Calculated properties

formula	symmetry	functional	remark	result	expt.
hexagonal K3Ta3O6(BO3)2	P-62m, No. 189	r2SCANh	without LO-TO splitting	highest optical phonon frequency at Γ 1356 cm⁻¹	-
rhombohedral Sr3Cr2O8	R-3m, No. 166	Meep, on r2SCAN	-	polarization extinction ratio (PER) of the wire grid at 193 nm 28.9 dB; pass-axis transmittance of the wire grid at 193 nm 32 %	-
orthorhombic Sr2Sc2O5	Pbam, No. 55	DFT (r2SCAN)	-	magnetization M 0.00 μ_B/atom	-
double perovskite Sr2MgWO6	I4/m, No. 87	DFT (r2SCAN)	-	ρ_calc 6.44 g cm⁻³; energy relative to competing phases -48 meV per atom; atomization energy per atom 6.05 eV/atom	-
Li2BaGeSe4	I-42m	hybrid DFT (HSE06)	-	theoretical smallest direct band-gap energy Eg,dir 2.30 eV; theoretical Eg (with SOC) 2.28 eV; ρ_calc 4.34 g cm⁻³; energy relative to competing phases -22 meV per atom	band gap 2.4 eV (powder), band gap 2.4 eV (tetragonal), density 4.431 g/cm³ (tetragonal, calculated from X-ray cell)
cubic Hf3TiC4	Pm-3m, No. 221	Eliashberg theory (on r2SCAN's linear response, with PBEsol's spin-orbit correction)	-	linear specific heat coefficient γel (r2SCAN, incl. any SOC correction) 3.03 mJ/(mol K²); Tc (anisotropic Eliashberg, r2SCAN, any SOC correction included) 0.0 K; total EPC strength 0.23; Tc (isotropic Migdal–Eliashberg) 0.0 K; electron–phonon coupling constant times mean square phonon energy (r2SCAN, including any spin–orbit correction) 527 meV²; logarithmic moment ω_log of the Eliashberg spectral function at the r2SCAN level, after any spin-orbit correction 36.0 meV	-
Zr4GaC2	Cmcm	r2SCAN, for the best-conducting or the mean polarisation	above a zero of ε1 at 1.34 eV that is too damped to count	Epl of the lowest plasmon mode (best-conducting or average polarization) 18.02 eV	-
rhombohedral Y4BiTe3	R-3m, No. 166	r2SCAN+D4, for the best-conducting or the mean polarisation	-	Epl of the lowest plasmon mode (best-conducting or average polarization) 1.59 eV	-